First-principles data

* Zn2OCl2 [Fddd], +0.5% uniaxial strain along [001]: HSE06 hybrid DFT computed VBM–CBM gap 3.90 eV
* V4InC2As [P-6m2]: DFT-LDA computed VBM–CBM gap 0.00 eV
* selenious anhydride [P212121, #19], applied [100]–[001] shear of +3.6%: HSE06+D3 computed VBM–CBM gap 4.73 eV
* Nb2TiVO8 [Cmmm, #65]: HSE06 hybrid DFT (remark: doubtful) computed VBM–CBM gap 0.37 eV
* Fe2Ir2Pd3 [R3m, #160], constrained to the Fe2Co2Pd3 lattice: DFT (PBEsol) computed VBM–CBM gap 0.00 eV
* C14H8O2 [P21/c, #14]: r2SCAN0 computed VBM–CBM gap 4.19 eV
* Rb2Sb2TeSe3 [P1]: HSE06 hybrid DFT computed VBM–CBM gap 1.95 eV
* Hg2SSe [I41/amd, #141]: r2SCAN meta-GGA computed VBM–CBM gap 0.00 eV
* FeC6Ge2N6 [P-3, #147], at a pressure of 2 GPa: DD-RSH-CAM (remark: doubtful: the cells may differ in a second way, such as a distortion that only some of them made, so their differences needn't come from the stated change) computed VBM–CBM gap 5.86 eV
* niobium(IV) selenide [P42/mnm, #136]: HSE06 hybrid DFT computed VBM–CBM gap 0.00 eV [lab value: NbSe2 (P63/mmc): band gap 0 eV (a metal, no gap)]
* TaNbPdTe6 [Cm, #8]: HSEsol computed VBM–CBM gap 0.00 eV
* Cu8Al [C2/m, #12]: DFT-LDA computed VBM–CBM gap 0.00 eV
* Cs3Rb3Bi2 [P3m1, #156], (0001)-plane biaxial strain: +1.6%: DFT-LDA computed VBM–CBM gap 0.00 eV
* Cs4Au2SbP [Amm2]: DD-RSH-CAM computed VBM–CBM gap 1.85 eV
* calcium borophosphate [P3121, #152]: DFT (PBEsol) computed VBM–CBM gap 5.29 eV
* TiNiCu2 [P21/m]: HSE06 hybrid DFT computed VBM–CBM gap 0.00 eV
* Cs2RbRhO6 [Fm-3m, #225]: DFT (PBEsol) computed VBM–CBM gap 0.00 eV
* body-centered cubic aluminium, at a pressure of 10 GPa: HSE06 hybrid DFT computed VBM–CBM gap 0.00 eV [lab value: Al (phase not stated) at ambient pressure: band gap 0 eV (a metal, no gap)]
* carbon diselenide [R-3c, #167]: HSE12 computed VBM–CBM gap 3.59 eV
* Rb3ErV2O8 [P-3m1, #164]: PBEsol0 (remark: not the ground state) computed VBM–CBM gap 5.69 eV
* C4H6O2S2 [P-1, #2]: HSE06+D3 computed VBM–CBM gap 3.85 eV
* CoSb2-type iridium dinitride: HSEsol computed VBM–CBM gap 1.05 eV
* Sc4InN5 [I4/m]: HSE06 hybrid DFT computed VBM–CBM gap 1.98 eV
* Cd3S2Te [Cm, #8], (001)-plane biaxial strain: +4.5%: GW (G0W0 from PBEsol) computed VBM–CBM gap 0.99 eV
* Zr4N2O5 [I4cm, #108]: HSE06 hybrid DFT computed VBM–CBM gap 3.61 eV
* CsFeF6 [R-3m, #166]: evGW@r2SCAN computed VBM–CBM gap 7.26 eV
* MnPt2Ni3 [Pmmm], at 12 GPa: DFT (PBEsol) computed VBM–CBM gap 0.00 eV
* Al5NPAs3 [Imm2, #44], constrained to the Ga5NPAs3 lattice: HSE06 hybrid DFT computed VBM–CBM gap 1.63 eV
* BaSr3Cd4Bi4S2 [Amm2]: DFT (PBEsol) computed VBM–CBM gap 0.00 eV
* Br [P21/c]: DD-r2SCANH computed VBM–CBM gap 2.07 eV
* Zr3Ni4Si3Ge [Imm2, #44], (001)-plane biaxial strain: -1%: DFT (PBEsol) computed VBM–CBM gap 0.00 eV
* CV2 [Pbcn, #60], at a pressure of 5 GPa: DFT-LDA computed VBM–CBM gap 0.00 eV [lab value: VC0.5 (alloy, orthorhombic, Pbcn) at ambient pressure: band gap 0 eV (a metal, no gap)]